First-principles data

SrMnSb2 (space group I-4m2), at 8 GPa by PET-OMat-S (machine-learned potential) => volume 23.2 Å³ per atom
MgCdZn2S4 (space group P3m1, #156), (0001) plane strained biaxially by -2% by SevenNet-0 (machine-learned potential) => energy relative to the unstrained cell 6.046 meV/atom, mean in-plane stress, positive in tension -2.210 GPa
SiC (space group R3m) by MACE-MPA-0 (machine-learned potential) => volume 10.7 Å³ per atom; vs observed: SiC (P3m1): volume 10.33 Å³/atom (diffraction)
CuAg7O4 (space group R-3m, #166) by MACE-MPA-0 (machine-learned potential) => volume 17.9 Å³ per atom
RbAu3PI (space group P3m1) by PBEsol => formation energy -0.27 eV per atom
PbHfO2S (space group Pmm2, #25), at a pressure of 8 GPa by HSE06@PBE => calculated smallest direct gap 1.830 eV
YScSi2O7 (space group C2/c), C2 order with 33% unlike pairs by PBEsol (remark: doubtful) => hole mass (harmonic mean over directions) 2.905 m_e
KCo2Hg9 (space group P6/mmm, #191), uniaxially strained by +2% along [1-100] by PBE => lattice constant a 9.199 Å, lattice constant c 4.208 Å, density 10.74 g/cm³, mean distance to the nearest neighbour 2.877 Å, shortest distance from Co to its first shell of neighbours 2.633 Å, longest distance from Co to its first shell of neighbours 2.983 Å
C (space group Fmmm), +1% uniaxial strain along [100] by rev-vdW-DF2 => lattice constant a 2.491 Å, lattice constant b 4.262 Å, lattice constant c 6.675 Å, density 2.251 g/cm³, mean distance to the nearest neighbour 1.423 Å, shortest distance from C to its first shell of neighbours 1.423 Å; vs observed: C (Fmmm): a = 2.456, b = 4.254, c = 6.696 Å (diffraction, on the paper's own axes); unstrained C (pyrolytic carbon): density 2.2 g/cm³ (pyrolytic carbon, high-temperature CVD)
RbNaH2O2 (space group Pm, #6) by HSE06@PBE => calculated smallest direct gap 4.344 eV
RuNiCu3 (space group I4mm, #107), (110) plane strained biaxially by -2.4% by r2SCAN => strain normal to the (110) plane 3.038 %
BaYMn2O5 (space group P4/mmm, #123), +2.4% axial strain along [001] at fixed cross-section by PBEsol (remark: not the ground state) => density of states within about 0.2 eV of the Fermi level 0.254 states/eV per atom, spin polarisation near the Fermi level 27.25 %, largest spin moment on one atom 3.658 μB, energy relative to the unstrained cell 2.047 meV/atom, uniaxial stress, positive in tension 2.889 GPa; vs observed: unstrained BaYMn2O5 (P4/nmm): ordered moment 3.91 μB (for Mn, powder neutron diffraction)
NiAs-type PtSb (space group P63/mmc, #194) by PBE => volume 21.4 Å³ per atom; vs observed: volume 20.20 Å³/atom (diffraction)
ScRh5 (space group P6/mmm) by MACE-MPA-0 (machine-learned potential) => bulk modulus 170 GPa
Pb2SnZr3O9 (space group P-3m1), on the lattice of Pb2SnTi3O9 by HSEsol => calculated smallest direct gap 2.950 eV
InSbSTe2, sheet by r2SCAN (remark: doubtful) => ionization energy 5.78 eV
Fe (space group Im-3m, #229) by r2SCAN => density of states within about 0.2 eV of the Fermi level 0.738 states/eV per atom, mean Fermi velocity 4.569 10⁵ m/s, spin polarisation near the Fermi level -65.29 %, largest spin moment on one atom 2.794 μB; vs observed: ordered moment 2.2 μB (bcc, for Fe, 0 K, neutron diffraction)
zinc-blende AlAs (space group F-43m), +0.75% biaxial strain in the (001) plane by r2SCAN => volume 23.1 Å³ per atom; vs observed: unstrained AlAs (F-43m): volume 22.67 Å³/atom (diffraction)
BaSrHf2O6 (space group Imm2, #44) by PBE => formation energy -3.38 eV per atom
LaSc2AlN4 (space group I-4m2, #119) by LDA (remark: doubtful: it includes the strain energy of another functional's geometry) => formation energy -1.49 eV per atom
Cu3NiAl4 (space group R3, #146) by PBEsol => density of states within about 0.2 eV of the Fermi level 0.253 states/eV per atom
La2RuAlO6 (space group P4/mmm, #123) by MACE-MPA-0 (machine-learned potential) => shear modulus (Hill average) 66.18 GPa, Young's modulus (Hill average) 179.5 GPa, elastic constant C11 329.1 GPa, elastic constant C12 162.0 GPa, elastic constant C13 138.2 GPa, elastic constant C33 331.9 GPa
LiBiH6 (space group R-3) by PET-MAD-S 1.6 (machine-learned potential) => elastic constant C44 16.64 GPa, Poisson's ratio (Hill average) -0.057, longitudinal speed of sound in a polycrystal 2.303 km/s, transverse speed of sound in a polycrystal 1.672 km/s, elastic Debye temperature 240.3 K
chalcopyrite LiInSe2 (space group I-42d) by PBEsol => electron effective mass 0.21 electron masses